Calculated properties

When the point defect Sb_Sn in SnCSi6 (space group R3m, rhombohedral) (1 in 4) is calculated with optB86b-vdW (remark: doubtful: it includes the strain energy of another functional's geometry), the substitutional energy is 0.30 eV.

We ran GGA-PBEsol on HfZrO4 (space group Pc, monoclinic) and found that its E_f is -3.56 eV/atom.

When BP (F-43m) is measured, the smallest direct gap is 4.25 eV (film, photo- and electroreflectance). When cubic BP(110) surface (8.0 Å film) is calculated with HSE06@PBE, the computed minimum direct energy gap is 2.104 eV.

We ran GGA-PBE on the (100) surface of Ge2Si5C (space group I-4) (10.5 Å film) and found that its valence band maximum below the vacuum level is 4.83 eV.